First-principles data

MnFeI4, sheet by r²SCAN (remark: not the ground state) → net spin moment 1.5 μ_B/atom
AlInSb2 [P-4m2] by PET-OMAD-S (machine-learned potential) (remark: without LO-TO splitting) → highest Γ-point phonon frequency 303 cm⁻¹
β-bismuth monoiodide by rev-vdW-DF2 → conduction-band effective mass 0.16 mₑ; vs experiment: electron mass = 0.15 m_e (2.6e+18 carriers per cm³, in the basal plane, Shubnikov-de Haas cyclotron mass)
Zn$_{2}$Te$_{3}$O$_{8}$ [C2/c] by GGA-PBEsol → lattice constant a 12.57 Å, unit-cell parameter b 5.209 Å, c 11.68 Å, density 5.647 g/cc, mean NN distance 1.939 Å, β angle of the conventional unit cell 99.38 degrees; vs experiment: a = 12.673 Å (powder X-ray diffraction, on the paper's own axes)
VTaCSi [R3m], biaxially strained by +2.4% in the (0001) plane by GGA-PBE → volume per atom 13 Å3/atom
HfNbC$_{2}$ [P4/mmm] by MACE-MPA-0 (machine-learned potential) → elastic stiffness constant C$_{44}$ 169.3 GPa, Poisson's ratio (Hill) 0.231, polycrystalline longitudinal sound velocity 7.418 km s⁻¹, transverse acoustic velocity v$_{T}$ in polycrystalline form 4.386 km s⁻¹, θ$_{D}$ from the mean sound velocity 632.3 K
WMo3Te8 [P-6m2], -3% uniaxial strain along [11-20] by rVV10 → E$_{strained}$ − E$_{unstrained}$ 8.684 meV/atom, uniaxial stress σ (positive in tension) -3.615 GPa
HfZrNbN$_{3}$ [Imm2], biaxially strained by +2.25% in the (100) plane by GGA-PBE → D(E) averaged from about 0.2 eV below to about 0.2 eV above E$_{F}$ 0.370 states/eV per atom, E$_{strained}$ − E$_{unstrained}$ 17.94 meV/atom, ⟨σ$_{∥}$⟩ (tension positive) 10.73 GPa
GeHg$_{2}$SnO$_{5}$ [P3m1], under 3 GPa by PBE+D3(BJ) → volume per atom 14 Å3/atom
FePtB$_{2}$ [Amm2] by GGA-PBEsol → formation enthalpy -0.1 eV per atom
Cu$_{2}$WS$_{2}$Se$_{2}$, two-dimensional structure, in-plane ε$_{xx}$ = ε$_{yy}$ = -1.6% by PW91 (remark: doubtful) → E$_{vac}$ − E$_{CBM}$ 4.0 eV
Ti$_{2}$CSn MAX phase by PET-OMat-S (machine-learned potential) → volume per atom 15 Å3/atom
Ga$_{3}$PAs$_{2}$ [Cc], (010) plane strained biaxially by +2.25%, remaining dimensions unchanged by r²SCAN → theoretical minimum direct band gap 0.934 eV
In$_{3}$Ga$_{2}$AlAs$_{6}$ [P$\bar{4}$m2] by GGA-PBEsol → formation enthalpy -0.3 eV per atom
niobium mononitride [Fm$\bar{3}$m] by PET-MAD-S 1.6 (machine-learned potential) (remark: without LO-TO splitting) → highest Γ-point phonon frequency 374 cm⁻¹
ordered TaVSe$_{1.5}$S$_{0.5}$Te$_{2}$, two-dimensional structure by GGA-PBEsol → D(E) averaged from about 0.2 eV below to about 0.2 eV above E$_{F}$ 0.518 states/eV per atom, degree of spin polarisation around E$_{F}$ -3.45 %, max. atomic spin moment m$_{s}$ 1.221 Bohr magnetons
Sm$_{2}$Mn$_{3}$Si$_{5}$ [Ibam] by GGA-PBE → lattice constant a 9.596 Å, unit-cell parameter b 12.08 Å, c 5.482 Å
PbCd$_{2}$SeTe$_{2}$ [Cm] by GGA-PBEsol → volume per atom 34 Å3/atom
Zr2TeS2Se, sheet by MS2 (remark: doubtful) → work function φ 5.1 eV
SbMoN [P4/nmm] by MACE-MPA-0 (machine-learned potential) → formation enthalpy 0.4 eV per atom
K2TiF6 [P-3m1] by GGA-PBE → theoretical minimum direct band gap 5.041 eV
ThCr2Si2-type BaPd$_{2}$As$_{2}$, biaxially strained by +3.6% in the (001) plane by GGA-PBEsol → lattice constant a 4.614 Å, c 10.04 Å, density 7.766 g/cc, mean NN distance 2.755 Å, shortest As nearest-neighbour distance 2.591 Å, strain perpendicular to the (001) plane -3.937 %; vs experiment: unstrained BaPd2As2 (high-temperature form, ThCr2Si2 type, I4/mmm): a = 4.486, c = 10.315 Å
NbPtSe2Te2 [Pm] by SevenNet-0 (machine-learned potential) (remark: doubtful: it includes the strain energy of another functional's geometry) → formation enthalpy -0.5 eV per atom
InPbS [R$\bar{3}$m], under 1 GPa by rev-vdW-DF2 → theoretical bandgap 0.0 eV
rock-salt YN [Fm-3m], -0.8% biaxial strain in the (001) plane by r²SCAN → E$_{strained}$ − E$_{unstrained}$ 2.411 meV/atom, ⟨σ$_{∥}$⟩ (tension positive) -3.160 GPa
TiCoCuAl [Pmmm] by GGA-PBEsol → theoretical bandgap 0.0 eV
o-hafnium dioxide [Pca2$_{1}$] by GLLB-SC → theoretical bandgap 7.5 eV; vs experiment: HfO2 (monoclinic, P21/c): band gap = 5.54 eV (single crystal, optical measurement quoted from earlier work)
SmNd [P6$_{3}$/mmc] by MACE-MPA-0 (machine-learned potential) → elastic stiffness constant C$_{44}$ 16.34 GPa, Poisson's ratio (Hill) 0.258, polycrystalline longitudinal sound velocity 2.869 km s⁻¹, transverse acoustic velocity v$_{T}$ in polycrystalline form 1.639 km s⁻¹, θ$_{D}$ from the mean sound velocity 166.1 K
ZrSnGe$_{4}$Si$_{2}$O$_{16}$ [Cm], uniaxial strain ε = -2.4% along [001] by SevenNet-0 (machine-learned potential) → volume per atom 10 Å3/atom
In$_{2}$NAs [P3m1], biaxially strained by -1% in the (0001) plane by GGA-PBEsol → D(E) averaged from about 0.2 eV below to about 0.2 eV above E$_{F}$ 0.201 states/eV per atom, E$_{strained}$ − E$_{unstrained}$ 1.888 meV/atom, ⟨σ$_{∥}$⟩ (tension positive) -1.348 GPa
Na2BaMgPNO8 [P3], +3.6% uniaxial strain along [11-20] by GGA-PBE → volume per atom 12 Å3/atom
wurtzite aluminum antimonide, biaxially strained by +0.75% in the (0001) plane by GGA-PBEsol → strain perpendicular to the (0001) plane -0.364 %